Crystal & Symmetry & lab value & Functional & Volume [Å³/atom] \\
\hline
NaCl-type lanthanum antimonide & - & volume 33.93 Å³/atom (diffraction) & MS2 & 34.3 \\
orthorhombic iron disilicide & - & volume 12.54 Å³/atom (diffraction) & HSEsol & 11.8 \\
beryllium carbide (Be$_2$C) & Fm$\bar{3}$m & volume 6.77 Å³/atom (diffraction) & BEEF-vdW & 6.8 \\
AlB2-type scandium diboride & - & volume 10.08 Å³/atom (diffraction) & revPBE+D3 & 9.6 \\
cesium triborate (CsB$_3$O$_5$) & P2$_1$2$_1$2$_1$ & volume 13.35 Å³/atom (diffraction) & LDA & 12.7 \\
eta-TiNi3 & P63/mmc & volume 11.67 Å³/atom (diffraction) & vdW-DF3-opt2 & 11.5 \\
trigonal magnesium antimonide & - & volume 26.18 Å³/atom (diffraction) & MACE-MPA-0 (a learned potential that was trained on PBE), at its own relaxed structure and not DFT's & 27.0 \\
δ-YH2 & Fm-3m & volume 11.71 Å³/atom (diffraction) & PBE0 & 11.7 \\